{"compound": "Zr2ZnAl", "space_group": "P4/mmm", "method": "r²SCAN", "volume [Å³ per atom]": 18.8}
{"compound": "La3Co2Sn7", "space_group": "Cmmm", "method": "r²SCAN", "volume [Å³ per atom]": 24.7, "experimental value": "volume 24.28 Å³/atom (diffraction)"}
{"compound": "C12H14N2O4Zn", "space_group": "P-1", "method": "r2SCAN+rVV10", "volume [Å³ per atom]": 9.4}
{"compound": "Sr2CdIrO6", "space_group": "C2/m", "method": "r²SCAN", "volume [Å³ per atom]": 13.6}
{"compound": "Hg2Os2O7 pyrochlore", "method": "r²SCAN", "volume [Å³ per atom]": 12.4}
{"compound": "C20H16Cl2N2O4Zn2", "space_group": "P-1", "method": "r2SCAN+rVV10", "volume [Å³ per atom]": 10.5, "experimental value": "volume 10.88 Å³/atom (100 K, diffraction)"}
{"compound": "V3AsSe3", "space_group": "P63/m", "method": "r²SCAN", "volume [Å³ per atom]": 20.5}
{"compound": "Ti2GeSi3", "space_group": "C2221", "method": "r²SCAN", "volume [Å³ per atom]": 14.4}
{"compound": "Na5LuMo4O16", "space_group": "I41/a", "method": "r²SCAN", "volume [Å³ per atom]": 13.9, "experimental value": "volume 14.04 Å³/atom (diffraction)"}
{"compound": "Ge(N2H6)F6·H2O", "space_group": "Pnma", "method": "r2SCAN+rVV10", "volume [Å³ per atom]": 8.0, "experimental value": "volume 8.47 Å³/atom (diffraction)"}
{"compound": "C12H22N4", "space_group": "P-1", "method": "r2SCAN+rVV10", "volume [Å³ per atom]": 7.5, "experimental value": "volume 8.26 Å³/atom (diffraction)"}
{"compound": "Sc7Mg5", "space_group": "Cm", "method": "r²SCAN", "volume [Å³ per atom]": 24.1}
{"compound": "SrMgTiPt2", "space_group": "I-4m2", "method": "r²SCAN", "volume [Å³ per atom]": 21.1}
{"compound": "USbSe4", "space_group": "C2/m", "method": "r2SCAN+rVV10", "volume [Å³ per atom]": 29.4}
{"compound": "K3LiCe3S8", "space_group": "R-3m", "method": "r2SCAN+rVV10", "volume [Å³ per atom]": 27.4}
{"compound": "alpha-Rb2Al2O(BO3)2", "method": "r²SCAN", "volume [Å³ per atom]": 14.9, "experimental value": "volume 14.91 Å³/atom (293 K, diffraction)"}